First-principles data

CaMn3SiGe3O12 in R-3, #148, lattice fixed to that of CaCu3SiGe3O12 / hybrid DFT (HSE06) / nearest-neighbor distance averaged over all atoms: 1.892 Å / Mn-site bond length averaged over the 4 nearest neighbours: 2.082 Å
Hf3TiS8, free-standing 2D crystal, biaxially strained in plane by -1.5% / HISS / theoretical E_g (direct): 1.839 eV
InGa2Al3As6 in P3m1 / DFT (r2SCAN) / Debye temperature derived from elastic moduli: 346.0 K
Pd2PtCd2O8 in C2/m / SG4 / theoretical E_g (direct): 1.129 eV
TaTi3P2 in I4mm, #107 / DFT-PBEsol (remark: doubtful: the average over energy may be far from the value at the Fermi level itself, and can even change the other way) / density of states within about 0.2 eV of the Fermi energy: 0.599 states/eV per atom
CF5NS2 in P-1, #2 / HSE06+D3 (remark: doubtful: two programs disagree under rev-vdW-DF2) / average volume per atom: 16 Å³/atom [experimental value: volume 15.72 Å³/atom (diffraction)]
MgHg5S6 in R32, #155, lattice fixed to that of MgHg5Se6 / PBE0 (remark: doubtful) / theoretical E_g (direct): 1.283 eV
MgCdPbHgSe4 in I-4, #82, under 3 GPa / hybrid DFT (HSE06) / theoretical E_g (direct): 2.390 eV
Ca2NiO3F in P4/nmm / r²SCAN+rVV10 / theoretical band gap: 0.0 eV
Be3ZnS3Te in Pm, #6 / DFT-PBEsol / absorption edge at α = 10 μm⁻¹: 3.532 eV / optical reflectance for 589 nm light: 22.86 % / optical constant n at 589 nm: 2.831 / extinction coefficient k at 589 nm: 0.047 / optical constant n at 193 nm: 2.601 / extinction coefficient k at 193 nm: 2.621
MgNi2B2 in I4/mmm, #139 / HSE12s / lowest optical-branch frequency at the BZ center (negative for an imaginary mode): 211.6 1/cm
TiNbRh6In4 in Pmmm, #47 / DFT (r2SCAN) / average volume per atom: 16 Å³/atom